Task: estimate the DFT (r2SCAN) result for Ra4BiAsO [No. 129].
Answer: cell volume per atom 39.0 Å³/atom

Q: What does r2SCAN+D4 give for gold monoiodide [No. 138]?
A: The cell volume per atom is 32.8 Å³/atom.
When it is measured, the volume is 32.48 Å³/atom (diffraction).